First-principles data

1. 1T-PdTe2: GGA-PBEsol lowest optical-branch frequency at the BZ center (negative for an imaginary mode) 75.56 1/cm
2. ZnTe (F-43m): GGA-PBEsol volume per atom 27.7 A^3/atom; vs measured: volume 28.08 Å³/atom (diffraction)
3. GeSi2O6 (C2), -1% uniaxial strain along [001]: optB88-vdW theoretical lowest direct band-gap energy E_dir 4.878 eV
4. PbSiSn2 (Pmm2, #25), +1.5% biaxial strain in the (001) plane, other dimensions held: GGA-PBE mean carrier speed at the Fermi energy 5.335 10⁵ m/s, strain energy per atom 3.922 meV atom⁻¹, average in-plane stress (σxx + σyy)/2 (tensile > 0) 1.195 GPa
5. NaO5PV (C2/c, #15), spins ferromagnetic: LDA+U magnetic moment 0.12 μB/atom
6. NbO6Sr2Ti (P4/mmm, #123): SevenNet-l3i5 (machine-learned potential) lowest optical-branch frequency at the BZ center (negative for an imaginary mode) 74.81 1/cm
7. MoO6S (P4/mbm, #127): revTPSS (remark: doubtful: the gap is so narrow that the bands may be crossed or inverted) theoretical band gap 0.03 eV
8. PtNi3Ge4 (Pm): PET-OMat-S (machine-learned potential) volume per atom 14.5 A^3/atom